Computed values

Ag2CuSn3 (P6_3/mmc) by PBEsol -> calculated energy gap 0.0 eV
Tl2NiPbTe4 (I-42m) by LDA -> calculated energy gap 0.0 eV
Zr3GeO8 (I-42m), +1.6% biaxial strain in the (001) plane, other dimensions held by PBE -> calculated energy gap 3.9 eV
SnMoS4 (P-6m2) by PBE -> calculated energy gap 0.2 eV
Mg2ZnO3 (P-3m1), under uniaxial strain of -3.6% in the [0001] direction, other dimensions fixed by PBE0 -> calculated energy gap 5.8 eV
Cd2FeO6, atomically thin sheet by BLYP -> calculated energy gap 0.0 eV
SrBaZr2O6 (P4/mmm) by HSE06@PBE -> calculated energy gap 5.1 eV
PbNbCSn (P3m1), at 3 GPa by PBE -> calculated energy gap 0.0 eV
CoIr2 (P-3m1) by PBE -> calculated energy gap 0.0 eV
MgGeTe3 (Pm) by LDA -> calculated energy gap 0.2 eV
ordered AlP0.25As0.75 (P3m1) by GW (G0W0 from PBE) -> calculated energy gap 2.3 eV
NiCuAl (I4mm), (100) plane strained biaxially by +2%, remaining dimensions unchanged by SCAN -> calculated energy gap 0.0 eV
VSn3S7Se (P3m1), (0001) plane strained biaxially by +2%, remaining dimensions unchanged by LDA -> calculated energy gap 0.0 eV
AlB7N8 (Cm), at 2 GPa by LDA -> calculated energy gap 1.7 eV
glaserite-type K3NaSe2O8 (P-3m1), uniaxially strained by -3% along [1-100] by PBEsol -> calculated energy gap 3.8 eV
Li2AuSn (F-43m), at 3 GPa by SCAN -> calculated energy gap 0.0 eV
Ag2InVO5 (P4mm) by r²SCAN -> calculated energy gap 0.0 eV
YNbCS (R3m), at 3 GPa by r²SCAN -> calculated energy gap 0.0 eV
BaMg2P2 (P-3m1) by HSEsol -> calculated energy gap 1.8 eV
AlGaO3 (R-3) by GW (G0W0 from PBE) -> calculated energy gap 6.4 eV [experiment: AlGaO3 (alloy, R-3c): band gap 6.45 eV (film, XPS energy-loss onset)]
CuTa3O8 (Pmmn) by HSEsol -> calculated energy gap 1.8 eV
SnGeS4, sheet, on the lattice of SnGeSe4 by HSE06+D3(BJ) -> calculated energy gap 1.8 eV
Ta2WMo2C5 (P3m1) by vdW-DF-C09 -> calculated energy gap 0.0 eV
TiPt3Se8 (C2/m), (100) in-plane biaxial strain of +1.2% by rev-vdW-DF2 -> calculated energy gap 0.0 eV